DFT results

Al3P2Sb (space group P3m1); PBE+D4; volume 23.0 A^3/atom
Sr6CN2Te (space group P4/mmm); PET-OMAD-S (machine-learned potential); volume 25.1 A^3/atom
HfSi3O8 (space group Fmm2), at 3 GPa; PET-OMat-S+D3(BJ) (machine-learned potential); volume 20.0 A^3/atom
GaB7N4P4 (space group Pmm2); PBE+D3(BJ); volume 12.4 A^3/atom
Ta-Cu compound TaCu (space group P-6m2); EAM (force field); volume 14.3 A^3/atom
SiGe (space group P3m1); PW91; volume 22.1 A^3/atom
GaAlSe3 (gallium aluminum selenide) (space group Cm); DFT (PBEsol); volume 22.1 A^3/atom
HfZrO4 (hafnium zirconium oxide) (space group P-4m2), (001) in-plane biaxial strain of -0.8%; DFT (LDA); volume 10.6 A^3/atom
HfTaC2 (hafnium tantalum carbide) (space group C2/m), C2/m-ordered; DFT (r2SCAN); volume 11.7 A^3/atom
TiCoNi2Al2 (space group Amm2); DFT (r2SCAN); volume 12.3 A^3/atom
Ti-W-Co compound TiWCo2 (space group P4/mmm); DFT (PBEsol); volume 12.6 A^3/atom
GaB3N2As2 (space group Pmm2); DFT (LDA); volume 13.2 A^3/atom
benitoite (TiBaSi3O9), (10-10) in-plane biaxial strain of -1%; DFT (PBEsol); volume 13.4 A^3/atom; vs experimental value: unstrained TiBaSi3O9 (P-6c2): volume = 13.31 Å³/atom (diffraction)
violarite (Ni2FeS4), (111) in-plane biaxial strain of +0.75%; CHGNet 0.3.0 (machine-learned potential); volume 14.8 A^3/atom; vs experimental value: unstrained Ni2FeS4 (Fd-3m): volume = 15.14 Å³/atom (diffraction)
Lu-Pd-In compound LuPdIn (space group P-62m), (0001) in-plane biaxial strain of +1%; PET-MAD-S 1.6 (machine-learned potential); volume 20.7 A^3/atom
Nb-W compound NbW3 (space group R-3m); DFT (PBE); volume 16.9 A^3/atom
Cd6Se5Te (space group P3m1); DFT (r2SCAN); volume 29.9 A^3/atom
BiCuSeO (space group P4/nmm), at 10 GPa; DFT (LDA); volume 15.3 A^3/atom
β-Y2Si2O7 (space group C2/m), +3% uniaxial strain along [001]; DFT (PBEsol); volume 13.1 A^3/atom; vs experimental value: unstrained Y2Si2O7 (C2/m): volume = 12.92 Å³/atom (280 K, diffraction)
B1 HfN, (001) in-plane biaxial strain of +3%; DFT (r2SCAN); volume 12.0 A^3/atom; vs experimental value: unstrained HfN (Fm-3m): volume = 11.53 Å³/atom (diffraction)
Sr2RhO4 (strontium rhodium oxide) (space group I4/mmm); DFT (PBE); volume 14.0 A^3/atom
Ge2Sb2Te5 (space group Cm), ε_[010] = -2.4%, uniaxial; DFT (PBEsol); volume 29.2 A^3/atom
willemite-II Si3N4 (space group I-43d), ε_[111] = -1.2%, uniaxial; GFN1-xTB (tight binding); volume 10.4 A^3/atom; vs experimental value: unstrained Si3N4 (P63/m): volume = 10.40 Å³/atom (295 K, diffraction)
K2ClBr (space group R-3m), -1% biaxial strain in the (0001) plane; r2SCAN+rVV10; volume 32.3 A^3/atom